First-principles data

Zn3Se2Te (space group I-4m2, no. 119), arsenic-for-selenium substitution, site fraction 1/10 by optB88-vdW (remark: doubtful: it includes the strain energy of another functional's geometry) -> substitution energy 1.79 eV
HfGeO4 (space group P4/nbm, no. 125) by SevenNet-0 (machine-learned potential) -> bulk modulus 237 GPa; vs observed: HfGeO4 (I41/a): bulk modulus 242 GPa (high-pressure angle-dispersive powder X-ray diffraction)
Sr3BeN2O (space group P4/mmm, no. 123) by r²SCAN+rVV10 -> formation energy -1.60 eV per atom
HfTi3Pd2 (space group P4mm, no. 99), (110) surface, 6.6 Å thick by PBEsol -> surface energy 2.16 J/m²